DFT results

PET-OMat-S (machine-learned potential) gives CoNiRhRu in No. 35 an atomic volume of 12.9 Å3/atom.
HSE06 hybrid DFT predicts that Co2CuAl in P4/mmm (remark: doubtful: it relaxed to a cell whose proportions differ from the given one's by over 8%; without LO-TO splitting) has a highest optical phonon frequency at Γ of 312 cm-1.
Experiment gives unstrained SnFe3 (P63/mmc) a volume of 13.98 Å³/atom (diffraction). GGA-PBEsol predicts that SnFe3 in No. 194 (+1% uniaxial strain along [1-100]) has an atomic volume of 13.2 Å3/atom.
rVV10 gives CTe2 in No. 64 a polycrystalline shear modulus in the Voigt-Reuss-Hill approximation of 4.14 GPa, a Young's modulus E in the Hill approximation of 10.99 GPa, an energy relative to the Pa-3 phase of -20.34 meV/atom and a polycrystalline Poisson's ratio ν (Hill average) of 0.327.
HSE12s gives Li2RhGa in F-43m (+2.4% biaxial strain in the (001) plane) a calculated bandgap energy of 0.00 eV.
When BiBaO3 (orthorhombic) at ambient pressure is measured, the density is 7.88 g/cm³. r2SCAN meta-GGA predicts that simple cubic BiBaO3 (at 16 GPa) has a length of lattice vector a of 4.227 angstrom, a calculated density of 8.672 g/cm^3, an average distance from each atom to its closest neighbor of 2.288 angstrom, a shortest O nearest-neighbour distance of 2.113 angstrom, a maximum first-shell O–neighbour separation r_max of 2.113 angstrom and a relative volume change of -9.815 %.
r2SCAN meta-GGA gives Pt3V2 in No. 63 a Debye temperature from elastic constants of 338.6 K.
GGA-PBEsol gives MnRbCs2O4 in No. 44 (spins up-up-down) an average distance from each atom to its closest neighbor of 2.099 angstrom.
r²SCAN+rVV10 gives LaHfNO2 in Pmma an atomic volume of 13.9 Å3/atom.
GGA-PBEsol predicts that Zn2CaCs2S4 in No. 12 (+2% uniaxial strain along [010]) has a calculated bandgap energy of 2.54 eV.
PET-OMat-S (machine-learned potential) predicts that TiNbMo2O6 in R3 (remark: doubtful: it relaxed to a cell whose proportions differ from the given one's by over 8%; without LO-TO splitting) has a highest optical phonon frequency at Γ of 531 cm-1.
GGA-PBEsol gives PtK2Br6 in No. 128 (+1.5% biaxial strain in the (001) plane) (remark: doubtful) an electron band mass of 0.61 m_0.
GLLB-SC predicts that ordered Ga0.5Al0.5N in No. 8 (+0.75% biaxial strain in the (100) plane) has a calculated bandgap energy of 4.48 eV.
EAM (force field) predicts that AuCu7 in Fm-3m (remark: without LO-TO splitting) has a highest optical phonon frequency at Γ of 248 cm-1.
When unstrained Cu4O3 (I41/amd) is measured, the ordered moment is 0.46 μB (single crystal, for Cu, single-crystal neutron diffraction). GGA-PBEsol predicts that paramelaconite (Cu4O3) (-0.75% uniaxial strain along [100]) has a DOS within ~0.4 eV of E_F of 0.443 states/eV per atom, a spin polarization near the Fermi level of 3.81 % and a largest atomic spin magnetic moment of 0.277 Bohr magnetons.
Stillinger-Weber (force field) predicts that Zn2Hg4Se5Te in No. 156 has a bulk modulus B of 56 GPa.
DFT-LDA predicts that Pt2Pu2Ge in No. 127 (remark: not the ground state) has a net spin moment of 1.99 μ_B/atom.
r2SCAN meta-GGA predicts that BiBa3As4 in No. 71 has a length of lattice vector a of 4.873 angstrom, a lattice constant b of 6.487 angstrom, a cell length c of 17.16 angstrom, a calculated density of 5.639 g/cm^3, an average distance from each atom to its closest neighbor of 2.868 angstrom and a shortest As nearest-neighbour distance of 2.448 angstrom.
GGA-PBEsol predicts that SrP6 in No. 70 (at 2 GPa) has a calculated bandgap energy of 0.00 eV.
GW (G₀W₀@r²SCAN) gives ZnPbTe2 in No. 122 a calculated direct gap E_g,dir of 1.684 eV.
GGA-PBEsol predicts that Sc2NiInO6 in R3 has a formation enthalpy of -2.34 eV/atom.
r2SCAN meta-GGA predicts that Sn3AuBa in No. 107 (-1% biaxial strain in the (001) plane) has a relative change in the (001) interplanar spacing of 1.067 %.
r²SCAN+SOC gives V2ZrS in No. 63 (on the lattice of ZrTi2S) a DOS within ~0.2 eV of E_F of 0.564 states/eV per atom.
GGA-PBEsol gives Cr2InLuO8 in No. 164 (remark: doubtful: the pseudopotential, basis or grid may have caused an error) a Young's modulus E in the Hill approximation of 41.06 GPa, an elastic modulus C13 of 21.97 GPa and an elastic modulus C33 of 43.61 GPa.
TASK gives COSe in No. 160 (at 2 GPa) a direction-averaged hole mass m_h (harmonic mean) of 2.097 m_0.
revTPSS gives Kr in No. 225 (at 4.5 GPa) (remark: doubtful) a direction-averaged hole mass m_h (harmonic mean) of 1.173 m_0.
optB88-vdW gives Sc2PBi in No. 194 a DOS within ~0.2 eV of E_F of 0.618 states/eV per atom.
AK13 predicts that Cu2CaGeS4 in No. 121 (remark: doubtful) has a direction-averaged hole mass m_h (harmonic mean) of 1.254 m_0.
r²SCAN+rVV10 predicts that C14H16Cu2N8S4 in P-1 (at 1.5 GPa) has a net spin moment of 0.05 μ_B/atom.
GGA-PBEsol gives Zn5SnS2Se4 in No. 12 an atomic volume of 19.9 Å3/atom.
r²SCAN+D3(BJ) gives CSe2 in No. 136 (remark: doubtful) a length of lattice vector a of 5.775 angstrom and a cell length c of 5.567 angstrom.
revM06 predicts that AlTlCs2Cl6 in No. 225 (on the lattice of Cs2TlRhCl6) has a calculated bandgap energy of 6.32 eV.